Simulation summary

Crystal	Space group	Case	Method	Remark	Result	experiment
rhombohedral LaNiO<sub>2</sub>	R-3m, No. 166	-	MACE-MPA-0 (machine-learned potential)	-	second-order elastic constant C<sub>44</sub> 37.74 GPa; ν (Hill average) 0.339; longitudinal sound velocity v<sub>l</sub> (polycrystalline) 5.763 km/s; transverse sound velocity v<sub>t</sub> of the polycrystalline aggregate 2.845 km/s; Debye temperature from elastic constants 357.1 K	-
tetragonal WAu<sub>4</sub>	I4/m, No. 87	+2% uniaxial strain along [100]	r²SCAN	doubtful: the average over energy may be far from the value at the Fermi level itself, and can even change the other way	density of states within about 0.2 eV of the Fermi energy 0.900 states/eV per atom	-
orthorhombic In<sub>4</sub>Te<sub>3</sub>	Pnnm, No. 58	-	r²SCAN	-	ΔE<sub>f</sub> -0.40 eV per atom	formation enthalpy -235.5 kJ/mol (powder, 298.15 K, bomb calorimetry of the reaction with Te to InTe)
tetragonal VNi<sub>5</sub>As	P4/mmm, No. 123	-	r²SCAN	-	density of states within about 0.2 eV of the Fermi energy 0.781 states/eV per atom; spin polarization near the Fermi level 47.44 %; maximum site-projected spin moment 1.053 μ_B	-
Sc2InGa2N5	I4mm	-	r²SCAN+rVV10	-	calculated minimum vertical band gap 0.868 eV	-
orthorhombic Cd<sub>2</sub>HgSSe<sub>2</sub>	Cmc2<sub>1</sub>, No. 36	-	r²SCAN	-	volume per atom 28.0 Å3/atom	-
Ag2Ni5	I4/mmm	-	PET-OMat-S (machine-learned potential)	without LO-TO splitting	highest phonon wavenumber at q = 0 (without LO–TO splitting) 262 cm-1	-
tetragonal Y<sub>4</sub>InS<sub>3</sub>	I4/mmm, No. 139	-	PET-OMat-S (machine-learned potential)	-	second-order elastic constant C<sub>44</sub> 27.94 GPa; ν (Hill average) 0.258; longitudinal sound velocity v<sub>l</sub> (polycrystalline) 5.058 km/s; transverse sound velocity v<sub>t</sub> of the polycrystalline aggregate 2.887 km/s; Debye temperature from elastic constants 333.3 K	-